Calculated properties

[r²SCAN] AgKCsSbCl6 [#216]: lattice constant a = 10.63 Å, density = 3.393 g/cm³, mean distance to the nearest neighbour = 2.869 Å
[MACE-MPA-0 (machine-learned potential)] Fe2O3 (diiron trioxide) [#167]: volume = 10.9 Å³/atom [observed: Fe2O3 (C2/c): volume = 10.07 Å³/atom (293 K, diffraction)]
[SevenNet-0 (machine-learned potential)] AlBNP [#156]: formation energy = -0.68 eV/atom
[r²SCAN] Zn4CdMg3O8 [#6]: calculated smallest direct gap = 1.942 eV
[PET-OMat-S (machine-learned potential)] Ag2Al3 [P-3m1]: volume = 18.3 Å³/atom
[revPBE] SnSiO4 [P21/c]: calculated smallest direct gap = 2.310 eV
[revPBE] LaNiO3 [R-3c]: volume = 11.7 Å³/atom [observed: volume = 11.25 Å³/atom (diffraction)]
[LDA] SnHfSr2O6 [#87]: calculated band gap = 4.06 eV
[PBE] cubic perovskite BaRuO3 [Pm-3m], +0.75% shear strain between [110] and [001]: magnetic moment = 0.42 μB/atom [observed: unstrained BaRuO3 (3C cubic perovskite, Pm-3m): saturation moment per atom = 0.16 μB]
[MACE-MPA-0+D3(BJ) (machine-learned potential)] GeSSe [P3m1]: lowest optical phonon at the zone centre (negative if imaginary) = 138.5 cm⁻¹
[GFN1-xTB (tight binding)] GaB5N4P2 [#156]: volume = 10.8 Å³/atom
[PBE] CuLi4F5 [#166]: electron effective mass = 1.59 m_e
[HSE06] GeSiO4 [#65]: calculated band gap = 5.10 eV
[PBE+D3(BJ)] GaInS2 [#187], -3% uniaxial strain along [0001]: energy relative to the unstrained cell = 3.201 meV/atom, uniaxial stress, positive in tension = -1.421 GPa
[PBE] PbMg5SeTe5 [P3m1] (remark: doubtful): hole mass (harmonic mean over directions) = 2.336 m_e
[PBE] Pt9LaMg2 [#166] (remark: doubtful: it includes the strain energy of another functional's geometry): formation energy = -0.63 eV/atom
[PBE] orthorhombic barium metatitanate (remark: without LO-TO splitting): highest zone-center phonon = 542 cm-1 [observed: highest zone-centre phonon = 532 cm⁻¹ (Raman scattering)]
[PBE] Al4GaP5 [#119], -0.5% biaxial strain in the (001) plane: volume = 20.8 Å³/atom
[PBE] Mg2SSe [#156]: lowest optical phonon at the zone centre (negative if imaginary) = 45.25 cm⁻¹
[WC] WKCsF6 [#131]: energy relative to the F-43m order = -3.634 meV/atom
[LDA] NiCoFeMn [#65], at 1.5 GPa: volume = 9.8 Å³/atom
[PBE] HgCdSe2 [#115] (remark: doubtful): shear modulus (Hill average) = 13.10 GPa, Young's modulus (Hill average) = 35.65 GPa, elastic constant C11 = 64.63 GPa, elastic constant C12 = 26.27 GPa, elastic constant C13 = 37.79 GPa, elastic constant C33 = 52.29 GPa
[LDA] SbInSeTe2 [#160]: volume = 28.6 Å³/atom
[PBE] Ga2SeTe2, atomically thin sheet, on the lattice of Sb2SeTe2 (remark: doubtful): work function = 5.84 eV
[MACE-MPA-0 (machine-learned potential)] TaZr2HfO8 [#21] (remark: without LO-TO splitting): highest zone-center phonon = 609 cm-1
[HSE06@PBE] AlGa2N3 [#156], at 12 GPa: calculated band gap = 4.13 eV [observed: AlGa2N3 (alloy, P63mc): band gap = 4.09 eV (film, photoluminescence peak)]
[PET-OMat-S (machine-learned potential)] GaAl5N6 [#157]: formation energy = -1.31 eV/atom
[PBEsol] Ta2RbO5 [#65] (remark: doubtful: a missing or small moment may come from starting with too little spin, or none): calculated band gap = 0.00 eV
[r²SCAN] GaSc2YN4 [#12], -2.4% uniaxial strain along [001]: electron effective mass = 0.29 m_e
[r²SCAN] InAl5Te3Se3, atomically thin sheet, +1% biaxial strain in its plane: mean distance to the nearest neighbour = 2.545 Å, height between the outermost atoms = 5.188 Å, shortest distance from Te to its first shell of neighbours = 2.651 Å, longest distance from Te to its first shell of neighbours = 2.694 Å
[PET-OMat-S+D3(BJ) (machine-learned potential)] 2H-tungsten(IV) selenide, +2.4% biaxial strain in the (0001) plane: energy relative to the unstrained cell = 15.23 meV/atom, mean in-plane stress, positive in tension = 4.942 GPa
[PET-OMAD-S (machine-learned potential)] 6H-carborundum [#186], -0.8% biaxial strain in the (0001) plane: energy relative to the unstrained cell = 2.415 meV/atom, mean in-plane stress, positive in tension = -4.724 GPa